PET-MAD-S 1.6 (machine-learned potential) predicts that Ba2AgO2Cl (space group R-3m, no. 166) has a volume per atom of 26.1 Å3/atom.
hybrid DFT (HSE06) gives Mn2FeIn (space group F-43m, no. 216) (remark: not the ground state; doubtful) a volume per atom of 17.3 Å3/atom.
optB86b-vdW gives YAgAu2 (space group P4/mmm, no. 123) a volume per atom of 20.1 Å3/atom.
DFT (PBEsol) predicts that Ba2CaSnS4 (space group P2/m, no. 10) has a volume per atom of 27.3 Å3/atom.
PET-OMAD-S (machine-learned potential) predicts that AlCu (space group I41/amd, no. 141) has a volume per atom of 13.1 Å3/atom. As measured, AlCu (C2/m) has a volume of 14.03 Å³/atom (diffraction).
hybrid DFT (HSE06) gives Pt5Au4 (space group I4/mmm) a volume per atom of 16.1 Å3/atom.
DFT (r2SCAN) gives barium tellurite (BaTeO3) (space group P21/m, no. 11) a volume per atom of 18.7 Å3/atom. As measured, it has a volume of 18.76 Å³/atom (diffraction).
DFT-LDA gives ordered Sn0.25Si0.75 (space group C2/m, no. 12) a volume per atom of 22.5 Å3/atom.
DFT (PBEsol) gives Cs3OI (space group Pm-3m) a volume per atom of 39.2 Å3/atom.
DFT (r2SCAN) gives Na2InScSeS3 (space group Pm, no. 6) a volume per atom of 21.3 Å3/atom.
SG4 predicts that CaMgRh2N2 (space group P4/mmm, no. 123) has a volume per atom of 14.1 Å3/atom.
r2SCAN+SOC gives ordered In0.25Al0.75P0.5Sb0.25As0.25 (space group Amm2, no. 38) a volume per atom of 24.4 Å3/atom.
DFT (PBEsol) gives TaWMo2Si8 (space group Pmmm, no. 47) a volume per atom of 13.6 Å3/atom.
DFT (PBEsol) predicts that KNa2SbO4 (space group I-42m, no. 121) has a volume per atom of 16.4 Å3/atom.
DFT (PBEsol) gives ordered PbSe0.5S0.25Te0.25 (space group Pm, no. 6) a volume per atom of 35.3 Å3/atom.
DFT (r2SCAN) predicts that SnHfO4 (space group Pmn21) has a volume per atom of 12.3 Å3/atom.
r2SCAN+D3(BJ) gives Cu2VTeS3 (space group Cm, no. 8) (+1.5% biaxial strain in the (001) plane) a volume per atom of 22.1 Å3/atom.
r2SCAN+rVV10 gives VRuIrGa (space group F-43m) (at 1.5 GPa) a volume per atom of 13.5 Å3/atom.
DFT (r2SCAN) gives BaMg2In2 (space group I4/mmm, no. 139) a volume per atom of 29.9 Å3/atom.
PET-OMat-S (machine-learned potential) gives Al4BAs3Sb2 (space group R3m, no. 160) a volume per atom of 24.3 Å3/atom.
HSE03 gives Ir2Cu2Pd (space group R-3m, no. 166) a volume per atom of 13.5 Å3/atom.
hybrid DFT (HSE06) predicts that V3Mo (space group C2/m, no. 12) has a volume per atom of 13.6 Å3/atom.
DFT (PBEsol) predicts that Ga4NP2Sb (space group P3m1, no. 156) (+1% uniaxial strain along [1-100]) has a volume per atom of 19.7 Å3/atom.
hybrid DFT (HSE06) gives chalcopyrite CuGaSe2 (space group I-42d) (-0.5% biaxial strain in the (100) plane) a volume per atom of 22.1 Å3/atom. Experimentally, unstrained CuGaSe2 (I-42d) has a volume of 21.76 Å³/atom (293 K, diffraction).
DFT (r2SCAN) gives ScZrTi2Bi2 (space group I4mm, no. 107) a volume per atom of 21.9 Å3/atom.
DFT (r2SCAN) gives Ti2IrN (space group R-3m, no. 166) a volume per atom of 12.3 Å3/atom.
DFT (PBEsol) predicts that Cu3In2ScO6 (space group C2/m, no. 12) has a volume per atom of 13.3 Å3/atom.
DFT-LDA predicts that NbRu2Al (space group Fm-3m, no. 225) (-1.6% uniaxial strain along [001]) has a volume per atom of 14.1 Å3/atom. Experimentally, unstrained NbRu2Al (Fm-3m) has a volume of 14.43 Å³/atom (diffraction).
hybrid DFT (HSE06) predicts that ordered AuAlSe0.5S1.5 (space group C2, no. 5) has a volume per atom of 21.7 Å3/atom.
PET-OMAD-S (machine-learned potential) gives vanadium(V) oxide (V2O5) (space group C2/m, no. 12) a volume per atom of 14.2 Å3/atom. Measurements on it find a volume of 12.42 Å³/atom (diffraction).
DFT (PBEsol) predicts that 10H-silicon carbide (space group P3m1, no. 156) has a volume per atom of 10.3 Å3/atom. As measured, SiC (P3m1) has a volume of 10.34 Å³/atom (diffraction).
DFT-LDA gives Sc2ZrIn (space group P4/mmm) a volume per atom of 21.5 Å3/atom.